DFT results

- (331) ZrAu2Zn surface in Fm-3m: r2SCAN work function 4.39 eV
- (011) RuIr surface in Pmma: r2SCAN work function 5.18 eV
- (110) YPtBi surface in F-43m: r²SCAN+rVV10 work function 3.61 eV
- (311) rocksalt LaO surface in Fm-3m: r²SCAN+rVV10 work function 2.55 eV
- (001) RbAcRh4As4 surface in P4/mmm: r²SCAN+rVV10 work function 1.36 eV
- (001) AcOsSi surface in P4/nmm: r2SCAN work function 2.25 eV
- Ti2CuN in P63/mmc, (10-12) surface: r2SCAN work function 3.47 eV
- (001) Sr2Pt2H surface in Pmmn: r2SCAN work function 2.32 eV
- (100) BaNiSn3 surface in I4mm, treated as non-magnetic: r2SCAN work function 3.61 eV
- (110) Th3Ni3Sb4 surface in I-43d, treated as non-magnetic: r²SCAN+rVV10 work function 4.24 eV
- (110) LuAu4 surface in I4/m: r²SCAN+rVV10 work function 4.85 eV
- Ni3Sb2Se2 in P-3m1, (0001) surface, no spin: r2SCAN work function 5.35 eV
- (131) TiSi2-type TiGe2 surface: r2SCAN work function 4.32 eV
- La3Sn in Pm-3m, (110) surface: PBE work function 2.77 eV
- (0001) BaPd2Ag surface in R-3m: r2SCAN work function 2.53 eV
- (101) B2 PdBe surface: PBE work function 5.03 eV
- (213) Pt2Si surface in I4/mmm: r2SCAN work function 5.17 eV [experimental value: Pt2Si (I4/mmm): work function 5.17 eV (photoemission in ultrahigh vacuum)]
- (112) Pt2Ge surface in Pnma: r2SCAN work function 5.17 eV
- (10-12) hcp Pb surface: PBE work function 3.77 eV [experimental value: Pb (fcc, Fm-3m): work function 4.25 eV (photoelectric emission)]
- (111) YPd surface in Pm-3m: PBE work function 3.15 eV
- (111) CaRu2B2 surface in Fddd: r2SCAN work function 3.09 eV
- half-Heusler LaPtBi in F-43m, (100) surface: r²SCAN+rVV10 work function 3.77 eV
- (0001) Pt3Au2 surface in P-3m1: r2SCAN work function 5.35 eV
- (10-12) SrPt surface in P63/mmc: PBE work function 2.89 eV
- Ca2CuNiN2 in P42/mnm, (001) surface: r2SCAN work function 2.21 eV
- (001) NaNi2Si2 surface in I4/mmm, treated as non-magnetic: r2SCAN work function 2.36 eV
- (100) rutile RuO2 surface: PBE work function 5.70 eV [experimental value: RuO2 (tetragonal, P42/mnm): work function 5.2 eV]
- RaAuBi in P63/mmc, (10-14) surface: r²SCAN+rVV10 work function 3.39 eV
- (211) NaPt3O4 surface in Pm-3n: r²SCAN+rVV10 work function 5.14 eV
- (010) CuPtSbS2 surface in Cmc21: r2SCAN work function 4.92 eV
- (0001) Ba4Pd11Cd2 surface in R-3m: r2SCAN work function 1.68 eV
- (010) LaIrSb surface in Pnma: r²SCAN+rVV10 work function 3.57 eV